DFT results

| crystal | symmetry | case | functional | remark | result | measured |
|---|---|---|---|---|---|---|
| C2HfMo2Nb | #156 | - | GGA-PBEsol | - | product of resistivity and electron mean free path along the c direction 29.39 10⁻¹⁶ Ω m² | - |
| Fe2MnNi | #12 | +2% biaxial strain in the (001) plane | GGA-PBEsol | doubtful | magnetization M 0.5 μB per atom | - |
| Re4S3Se3Te2 | P3m1 | on the lattice of W4S3Se3Te2 | rev-vdW-DF2 | - | DOS near E_F (about ±0.4 eV) 0.827 states/eV per atom; spin polarisation in the vicinity of the Fermi level 3.57 %; largest atomic spin magnetic moment 0.272 Bohr magnetons | - |
| zinc telluride | #186 | started as P63mc (form 1) | GGA-PBEsol | - | cell parameter a 4.289 Å; c 28.06 Å; theoretical density 5.736 g cm⁻³; average nearest-neighbour interatomic distance 2.626 Å; shortest interatomic distance involving Zn 2.624 Å | ZnTe (cubic, F-43m): density = 5.636 g/cm³ (single crystal, 298 K) |
| BaCa3O4 | C2/m | -2.25% biaxial strain in the (010) plane, other dimensions held | HSE06@PBE | - | computed band gap E_g 4.6 eV | - |
| Zn2STe | R3m | +0.8% biaxial strain in the (0001) plane | GGA-PBEsol | - | CBM effective mass 0.11 mₑ | - |
| AlTiW | #187 | - | PW91 | - | electronic DOS g(E_F) 0.450 states/eV per atom; average electron speed at the Fermi level 4.956 10⁵ m/s | - |
| Al8SSe7 | #156 | - | PET-MAD-S 1.6+D3(BJ) (machine-learned potential) | - | G_VRH 22.70 GPa; Young's modulus E in the Hill approximation 56.55 GPa; single-crystal elastic constant C11 101.5 GPa; single-crystal elastic constant C12 26.39 GPa; single-crystal elastic constant C13 10.91 GPa; single-crystal elastic constant C33 54.12 GPa | - |
| IKPtS6 | #149 | -1.5% biaxial strain in the (10-10) plane | GGA-PBEsol | - | ΔE vs. the undeformed cell 1.445 meV/atom; average in-plane stress (tensile positive) -0.498 GPa | - |
| S3SeVW | #156 | - | LDA | - | magnetization M 0.1 μB per atom | - |
| lanthanum trifluoride | #221 | - | PET-OMat-S (machine-learned potential) | - | volume 26 A^3/atom | LaF3 (P-3c1): volume = 13.69 Å³/atom (diffraction) |
| C2TaZr | #25 | -0.5% biaxial strain in the (010) plane | GGA-PBE | - | computed band gap E_g 0.0 eV | - |
| Bi5GaIn5P | #25 | - | PBE+D3(BJ) | - | computed band gap E_g 0.0 eV | - |
| Mo3S5TaTe3 | #6 | +2.4% uniaxial strain along [100] | MS2 | - | DOS near E_F (about ±0.4 eV) 0.292 states/eV per atom | - |
| CuMg2O4Zn | #123 | on the lattice of Mg2CdZnO4 | HSE03 | - | largest atomic spin magnetic moment 0.120 Bohr magnetons | - |
| lanthanum borate | #62 | - | r²SCAN | - | softest optical mode frequency at q = 0 (negative if unstable) 101.7 cm⁻¹ | - |
| 2H-silicon carbide | #186 | +2.4% biaxial strain in the (10-10) plane | RPBE | - | computed lowest direct band-gap energy E_dir 3.845 eV | unstrained SiC (cubic, F-43m): smallest direct gap = 6.0 eV (300 K) |
| NbO4V | #65 | +1% biaxial strain in the (010) plane | PET-OMat-S (machine-learned potential) | - | ΔE vs. the undeformed cell 3.656 meV/atom; average in-plane stress (tensile positive) 4.812 GPa | - |
| C2Hf3N2Zr | #12 | +2.4% biaxial strain in the (001) plane | PET-OMat-S (machine-learned potential) | - | volume 13 A^3/atom | - |
| O8Si3Sn | #160 | - | revPBE | - | computed lowest direct band-gap energy E_dir 2.715 eV | - |
| CSi3 | #160 | - | GFN1-xTB (tight binding) | without LO-TO splitting | highest Γ-point phonon frequency 636 cm⁻¹ | - |
| W4S5Se3 | Pm | -1% biaxial strain in the (001) plane | GFN1-xTB (tight binding) | doubtful | CBM effective mass 0.76 mₑ | - |
| CdGeI6 | - | sheet, +0.8% biaxial strain in its plane | GGA-PBEsol | - | ΔE vs. the undeformed cell 0.411 meV/atom; mean in-plane 2D stress (positive = tensile) 0.173 N/m | - |
| GeIr3Si2Ti3 | #174 | - | SevenNet-0 (machine-learned potential) | - | volume 15 A^3/atom | - |